TiMoAl6 (space group P4/mmm, no. 123) | PBEsol | crystallographic density Dx 4.209 g/cm3 | avg. NN distance rNN 2.677 angstrom | a 3.785 angstrom | c lattice constant 8.417 angstrom | average Mo-site bond length (12 nearest neighbors) 2.785 angstrom
TaWMo2N4 (space group Pmm2, no. 25) | PET-MAD-S 1.6 (machine-learned potential) | isotropic shear modulus μ (Hill approximation) 129.7 GPa | Hill-averaged Young's modulus 336.9 GPa | Poisson's ratio νH in the Hill approximation 0.299 | longitudinal wave velocity of the polycrystalline aggregate 6.046 km/s | transverse elastic wave velocity in the polycrystal 3.236 km/s | θD from the mean sound velocity 495.1 K
LiFeP2O7 (space group P2_1, no. 4) | PBEsol | maximum atom-resolved spin moment 4.070 Bohr magnetons; vs experiment: ordered moment = 4.6 μB (for Fe, at 1.5 K)
MoSeTe (space group R3m, no. 160) | r2SCAN | hole effective mass (harmonic mean over directions) 0.966 m_e
In2Al4NP5 (space group Cm, no. 8), +1.5% strain applied along the [100] axis | HSE06 | calculated Eg (direct) 0.578 eV
GaP, 2D sheet, lattice fixed to that of InP | PBEsol | total density of states (TDOS) at EF 0.381 states/eV per atom
B2 MgY | r2SCAN | V/N 27.7 Å^3/atom; vs experiment: volume = 27.65 Å³/atom (diffraction)
body-centered cubic Mo | SevenNet-l3i5 (machine-learned potential) | isotropic shear modulus μ (Hill approximation) 32.81 GPa | Hill-averaged Young's modulus 94.63 GPa | C11 376.1 GPa | C12 219.3 GPa | C44 16.63 GPa; vs experiment: shear modulus = 120 GPa (polycrystal, arc-cast), Young's modulus = 330 GPa (bcc, 293 K), C11 = 460 GPa (single crystal, 293 K, ultrasonic), C12 = 176 GPa (bcc, single crystal, 298 K), C44 = 110 GPa (bcc, single crystal, 298 K)